DFT results

rock-salt ZrC [Fm-3m] (-1.5% uniaxial strain along [110]) was studied in GGA-PBEsol, where its atomic volume equals 13 Å³ per atom. Experiment gives unstrained ZrC (Fm-3m) a volume of 12.98 Å³/atom (298 K, diffraction).
Cu$_{2}$PtW [P4/mmm] (constrained to the WMo$_{2}$Pt lattice) was studied in r²SCAN, where its theoretical band-gap energy equals 0.0 eV.
Within GGA-PBE, AuSn$_{2}$ [Fm-3m] is found to have a formation energy per atom of -0.1 eV/atom. Experiment gives AuSn2 (Pbca) a formation enthalpy of -10.14 kcal/mol (298.15 K).
GaInN$_{2}$ [P3m1] ((0001)-plane biaxial strain: -1.2%) was studied in GFN1-xTB (tight binding), where its ΔE vs. the undeformed cell equals 2.109 meV/atom and its average in-plane stress (tensile positive) equals -1.966 GPa.
C$_{2}$HfSi [R3m] was studied in PET-OMat-S (machine-learned potential) (remark: doubtful: the cell is unstable against strain in DFT), where its shear modulus (VRH average) equals 53.00 GPa, its polycrystalline Young's modulus (Hill) equals 143.1 GPa, its second-order elastic constant C$_{11}$ equals 272.7 GPa, its second-order elastic constant C$_{12}$ equals 85.84 GPa, its second-order elastic constant C$_{13}$ equals 95.71 GPa and its second-order elastic constant C$_{33}$ equals 343.8 GPa.
Within GGA-PBEsol, SrAgTeF [P4/nmm] is found to have a m$_{e}$* of 0.21 m_e.
Within GGA-PBEsol, zinc-blende BP [F-43m] is found to have an a of 4.518 Å, a density ρ of 3.010 g cm⁻³, a nearest-neighbor distance averaged over all atoms of 1.956 Å, a shortest P–X distance (X in the first shell) of 1.956 Å and a maximum distance from P to its first-shell neighbors of 1.956 Å. When BP (F-43m) is measured, a = 4.538 Å and the density is 2.97 g/cm³ (sphalerite, theoretical (X-ray) density).
Within GGA-PBEsol, HfNbSi [P3m1] (constrained to the HfMoSi lattice) is found to have a resistivity ρ at 300 K of 27 μΩ·cm.
Within GGA-PBEsol, rock-salt PbSe [Fm-3m] is found to have a theoretical minimum direct band gap of 0.167 eV. Experiment gives it a smallest direct gap of 0.29 eV (rocksalt, 300 K, direct).
Within LDA, breithauptite (NiSb) (uniaxially strained by -3% along [0001]) is found to have an atomic volume of 16 Å³ per atom. Experimentally, unstrained NiSb (P63/mmc) has a volume of 17.22 Å³/atom (diffraction).
orthorhombic FeSe$_{2}$ ((100)-plane biaxial strain: -1.2%) was studied in GW (G0W0@PBE), where its theoretical minimum direct band gap equals 1.038 eV.
2H-CSi [P6$_{3}$mc] (+1% (10-10) biaxial strain, out-of-plane dimension fixed) was studied in GW (G0W0@PBE), where its theoretical band-gap energy equals 3.1 eV. When unstrained CSi (2H, P63mc) is measured, the band gap is 3.2 eV.
Within HSE, SnGeO4 [Cmmm] is found to have a theoretical band-gap energy of 2.8 eV.
Within r²SCAN, fcc Ca [Fm-3m] (-4.5% biaxial strain in the (001) plane) is found to have an atomic volume of 41 Å³ per atom. Experiment gives unstrained Ca (Fm-3m) a volume of 43.63 Å³/atom (299 K, diffraction).
AuLa [Cmcm] was studied in r²SCAN, where its atomic volume equals 28 Å³ per atom.
Within HSE06@PBE, cubic perovskite F$_{3}$KMg is found to have a theoretical band-gap energy of 9.5 eV.
Within PET-OMAD-S (machine-learned potential), C$_{2}$MoW [P-3m1] is found to have a compression modulus of 359 GPa. Experiment gives Mo0.5W0.5C (alloy, P-6m2) a bulk modulus of 399.9 GPa (in situ high-pressure XRD).
GaN$_{3}$Sc$_{2}$ [I4/mmm] (uniaxially strained by -1.5% along [001]) was studied in MACE-MPA-0 (machine-learned potential), where its ΔE vs. the undeformed cell equals 1.893 meV/atom and its uniaxial stress σ (positive in tension) equals -3.722 GPa.
Within GGA-PBEsol, zincblende CdS (P = 8 GPa) is found to have an orientationally averaged effective hole mass (harmonic average) of 0.288 m_e, a shear modulus (VRH average) of 10.83 GPa, a polycrystalline Young's modulus (Hill) of 31.32 GPa, a second-order elastic constant C$_{11}$ of 103.3 GPa and a second-order elastic constant C$_{12}$ of 93.26 GPa. When CdS (P63mc) at ambient pressure is measured, the Young's modulus is 45 GPa. When CdS (hexagonal, P63mc) at ambient pressure is measured, the shear modulus is 15 GPa (polycrystal, 293 K). When CdS (wurtzite, zincblende) at ambient pressure is measured, the hole mass is 0.8 m_e (300 K).
ScAlN2 [P3m1] was studied in GGA-PBE (remark: doubtful), where its m$_{e}$* equals 0.80 m_e.
Within HSE06@PBE, cubic Ca$_{3}$Cl$_{3}$P ((001)-plane biaxial strain: -1.5%) is found to have a theoretical band-gap energy of 2.8 eV.
Pd2AgSn [P-6m2] was studied in r²SCAN, where its N(E) within ~0.2 eV of E$_{F}$ equals 0.334 states/eV per atom, its average electron speed at the Fermi level equals 7.139 10⁵ m/s, its ħω_p (directional average) equals 5.805 eV, its Drude ħω_p (ab-plane component) equals 6.208 eV, its Drude ħω_p (c-axis component) equals 4.900 eV and its bulk resistivity × MFP, directional mean equals 13.05 10⁻¹⁶ Ω m².
Within PBE+D3(BJ), δ-AlHO$_{2}$ [Pmn2$_{1}$] ((001)-plane biaxial strain: -1.5%) is found to have an orientationally averaged effective hole mass (harmonic average) of 0.930 m_e, a ΔE vs. the undeformed cell of 4.327 meV/atom and an average in-plane stress (tensile positive) of -6.654 GPa.
Within GGA-PBEsol, Zn2STe [P3m1] is found to have an a of 4.036 Å, a cell parameter along the c axis of 6.645 Å, a density ρ of 5.146 g cm⁻³, a nearest-neighbor distance averaged over all atoms of 2.399 Å, a shortest Te–X distance (X in the first shell) of 2.561 Å and a maximum distance from Te to its first-shell neighbors of 2.631 Å.